First-principles data

Ba2VO3H [#71], pressurized to 6 GPa / r²SCAN / cell volume per atom 14.2 Å³/atom
WGaI6 [F-43m] / PBEsol+SOC / cell volume per atom 39.2 Å³/atom
Hg2Be3Se5 [R3m] / SevenNet-0 (machine-learned potential) / cell volume per atom 22.3 Å³/atom
La6GeBi2 [#38] / r²SCAN / cell volume per atom 33.0 Å³/atom
Ga3In3As4Sb2 [#156] / SCAN+rVV10 / cell volume per atom 27.2 Å³/atom
YNi2 [Fd-3m] / GGA-PBEsol / cell volume per atom 14.7 Å³/atom [observed: volume 15.36 Å³/atom (diffraction)]
Ca7Bi3O2 [#139], under biaxial strain of +2.4% in the (001) plane / PET-OMat-S (machine-learned potential) / cell volume per atom 26.4 Å³/atom
Ta3VCo2 [Fmm2] / HSE / cell volume per atom 14.5 Å³/atom
Hf3TiS4Se4 [#164], under biaxial strain of +1% in the (0001) plane / r2SCAN+D3(BJ) / cell volume per atom 23.2 Å³/atom
V2NbGa2 [#127], under uniaxial strain of -2.4% in the [110] direction / SevenNet-0 (machine-learned potential) (remark: doubtful: it relaxed to a cell whose proportions differ from the given one's by over 8%) / cell volume per atom 15.1 Å³/atom
ordered Zr0.5Ti0.5Si [#25] / r²SCAN / cell volume per atom 16.5 Å³/atom
magnesium dicarbide (MgC2) [#136] / GGA-PBEsol / cell volume per atom 12.6 Å³/atom